First-principles data

Formula, Space group, System, experiment, Theory, Remark, Result
Al5BiAs2Se3, Pmm2, -, -, LDA, -, hole conductivity effective mass (directional harmonic mean) 0.238 mₑ; enthalpy of mixing ΔH_mix from the Pmm2 end members Al5As3Se3 and Al5Bi3Se3 15.24 meV per atom
rhombohedral Li5H4F, R-3m, -, -, PBEsol, without LO-TO splitting, maximum zone-center phonon frequency (no LO-TO splitting) 1107 cm-1
cubic cadmium(II) oxide, Fm-3m, "(001) biaxial strain, ε = +1.2%", -, PBEsol, -, D(E) averaged from about 0.2 eV below to about 0.2 eV above EF 0.207 states/eV per atom; ⟨vF⟩ 2.275 10⁵ m/s; strain energy 2.248 meV per atom; mean in-plane stress (negative in compression) 2.361 GPa
cubic ZrCoNiZn, F-43m, "under uniaxial strain of +1% in the [111] direction, other dimensions fixed", -, PBEsol, -, lowest q = 0 optical phonon frequency ν_opt (minus sign if imaginary) 151.2 cm-1
rhombohedral Ti2TaVC4, R-3m, -, -, MACE-MPA-0 (machine-learned potential), -, lowest q = 0 optical phonon frequency ν_opt (minus sign if imaginary) 124.6 cm-1
TaWAl, Fmm2, -, -, HSE06, -, mean atomic volume 16.4 A^3/atom
cubic polonium dioxide, Fm-3m, -, volume = 14.93 Å³/atom (diffraction), PET-MAD-S 1.6+D3(BJ) (machine-learned potential), -, mean atomic volume 13.4 A^3/atom
Pb3HgSn2Te6, Amm2, -, -, r²SCAN, -, D(E) averaged from about 0.4 eV below to about 0.4 eV above EF 0.247 states/eV per atom
cubic Ba2SrSO6, Fm-3m, -, -, PBEsol, -, Hill-averaged shear modulus GH 64.40 GPa; polycrystalline Young's modulus (Hill) 165.1 GPa; ν_VRH 0.282; polycrystalline P-wave velocity 5.922 km/s; transverse elastic wave velocity in the polycrystal 3.263 km/s
orthorhombic Hf3CP2, Immm, -, -, PBEsol, -, bulk modulus B 171 GPa
monoclinic Cs2HfCl4Br2, C2/m, "(100) biaxial strain, ε = +3%", -, PBEsol, -, calculated Eg 3.67 eV
hexagonal LaZnSi, P-6m2, "under biaxial strain of +3% in the (0001) plane, other dimensions fixed", -, HSE06, -, lowest q = 0 optical phonon frequency ν_opt (minus sign if imaginary) 106.1 cm-1
tetragonal BeMg3Te4, I-42m, -, -, r²SCAN, -, electron effective mass 0.39 mₑ
MoCoRh5Ge, Pmmm, -, -, PBEsol, -, mean atomic volume 13.3 A^3/atom
rhombohedral KNaSnPbBr6, R3, -, -, HSE06, doubtful: it includes the strain energy of another functional's geometry, enthalpy of mixing ΔH_mix from the R3 end members KNaPb2Br6 and KNaSn2Br6 4.399 meV per atom
tetragonal Hg2Zn2SeTe3, P-4m2, -, -, PBEsol, -, lowest q = 0 optical phonon frequency ν_opt (minus sign if imaginary) 19.34 cm-1